{"formula": "Sc2GaN3", "sg": "P-3m1, no. 164", "case": "ε_biax = -1.2% in the (0001) plane", "xc": "PBEsol", "volume [Å³/atom]": 10.4}
{"formula": "NiAl2", "sg": "Immm", "xc": "RPBE", "volume [Å³/atom]": 13.6}
{"formula": "NiAs-type NiBi", "sg": "P63/mmc", "xc": "PBE", "volume [Å³/atom]": 19.8}
{"formula": "Na6PBi", "sg": "R-3m, no. 166", "xc": "SevenNet-0 (machine-learned potential)", "volume [Å³/atom]": 25.3}
{"formula": "cubic BaTiO3", "sg": "Pm-3m", "case": "-1.6% biaxial strain in the (001) plane", "xc": "LDA", "volume [Å³/atom]": 12.0, "experiment": "unstrained BaTiO3 (Pm-3m): volume = 12.89 Å³/atom (diffraction)"}
{"formula": "Cs2SiF6", "sg": "Fm-3m, no. 225", "case": "at a pressure of 2.5 GPa", "xc": "r2SCAN", "volume [Å³/atom]": 17.6, "experiment": "Cs2SiF6 (Fm-3m) at ambient pressure: volume = 19.52 Å³/atom (diffraction)"}
{"formula": "Ga2AlAs3", "sg": "P3m1, no. 156", "xc": "r2SCAN", "volume [Å³/atom]": 22.8}
{"formula": "tetragonal HfO2", "case": "ε_biax = +3% in the (001) plane", "xc": "rev-vdW-DF2", "volume [Å³/atom]": 11.4, "experiment": "unstrained HfO2 (P21/c): volume = 11.53 Å³/atom (diffraction)"}
{"formula": "InGa2Al3N6", "sg": "Cm, no. 8", "xc": "PBE", "volume [Å³/atom]": 11.8}
{"formula": "Pb4S2SeTe", "sg": "P2/m", "case": "-1% biaxial strain in the (001) plane", "xc": "optB88-vdW", "volume [Å³/atom]": 29.8}
{"formula": "antiperovskite Co3ZnC", "xc": "SevenNet-l3i5 (machine-learned potential)", "volume [Å³/atom]": 10.4}
{"formula": "TiAl3O6", "sg": "R3, no. 146", "xc": "SevenNet-l3i5 (machine-learned potential)", "volume [Å³/atom]": 9.3}
{"formula": "hexagonal GeSb4Te7", "sg": "P-3m1", "case": "-1.2% biaxial strain in the (0001) plane", "xc": "r2SCAN+rVV10", "volume [Å³/atom]": 31.4}
{"formula": "W2Re2SSe7", "sg": "P3m1, no. 156", "xc": "r2SCAN+D3(BJ)", "volume [Å³/atom]": 20.0}
{"formula": "AgInSn2", "sg": "P-6m2, no. 187", "xc": "TPSS", "volume [Å³/atom]": 26.1}
{"formula": "SrMn2As2", "sg": "P-3m1, no. 164", "case": "ε_biax = -0.8% in the (0001) plane", "xc": "PBE", "volume [Å³/atom]": 22.2}